DFT results

Formula & Symmetry & Theory & Remark & ΔE$_f$ [eV atom⁻¹] & measured \\
\hline
chalcopyrite LiInSe2 & I-42d & PET-OMat-S (machine-learned potential) & - & -0.89 & - \\
hafnium nickel germanide HfNiGe$_5$ & #123 & PBEsol & - & -0.08 & - \\
SrCuOS & Pmmm & PBE & - & -1.19 & - \\
hafnium zirconium sulfide Hf$_3$ZrS$_8$ & #10 & WC & doubtful: it includes the strain energy of another functional's geometry & -1.72 & - \\
hafnium titanium silicide HfTiSi$_4$ & #38 & PBEsol & - & -0.65 & - \\
Ge2Mg2SeTe3 & P4/mmm & PBE & - & -0.50 & - \\
strontium zirconium titanium oxide Sr$_2$ZrTiO$_6$ & #225 & LAK & - & -3.56 & - \\
HfNbSi$_2$O$_8$ & #115 & MACE-MPA-0 (machine-learned potential) & - & -2.57 & - \\
zinc-blende CdS & #216 & LDA & - & -0.68 & formation enthalpy = -148 kJ/mol (give or take 0.022, at 298 K, by oxide melt solution calorimetry) \\
aluminum titanium carbide Al$_4$TiC$_4$ & #164 & PBE & - & -0.27 & - \\
Ba6ZnV2O12 & C2/m & PBE+U & - & -2.83 & - \\
molybdenum carbide MoC$_2$ & #180 & PBE & - & 1.21 & - \\